Simulation summary

Formula & Space group & Case & Theory & Result & expt. \\
\hline
scheelite-type CaMoO4 & - & - & LDA & mean atomic volume 12 Å³/atom & volume 12.98 Å³/atom (diffraction) \\
PdAu3Ga6 & P3m1 & at 4 GPa & r2SCAN & electronic DOS in a window of about ±0.2 eV centered on the Fermi energy 0.285 states/eV per atom & - \\